DFT results

ZnMg₅S₆ [Cmmm] was studied in HSE06@PBE, where its calculated direct gap E_g,dir equals 2.509 eV.
Cs₃BrI₂ [P4/mmm] ((001) biaxial strain, ε = +1%) was studied in HSE06, where its calculated direct gap E_g,dir equals 5.059 eV.
MgZnO2 [P-4m2] (+3% shear strain between [100] and [001]) was studied in PBE, where its calculated direct gap E_g,dir equals 1.867 eV. Measurements on MgZnO2 (alloy, P63mc) find a band gap of 4.5 eV (film).
Within GW (G0W0@PBE), barium yttrium tantalate [Fm-3m] is found to have a calculated direct gap E_g,dir of 4.803 eV. Experiment gives Ba2YTaO6 (Fm-3m) a band gap of 4.6 eV (powder, diffuse reflectance).
antifluorite dirubidium sulfide [Fm-3m] (at 3 GPa) was studied in GW (G0W0@PBE), where its calculated direct gap E_g,dir equals 4.561 eV.
AlInPAs [Pmm2] was studied in GLLB-SC, where its calculated direct gap E_g,dir equals 2.109 eV.
Al₃As₂Sb [Imm2] (under uniaxial strain of +0.8% in the [100] direction) was studied in r2SCAN+rVV10, where its calculated direct gap E_g,dir equals 1.358 eV.
Within GW (G0W0@PBEsol), copper monochloride [F-43m] (cell parameters taken from CuBr) is found to have a calculated direct gap E_g,dir of 1.220 eV. When unstrained CuCl (F-43m) is measured, the band gap is 3.4 eV (4 K).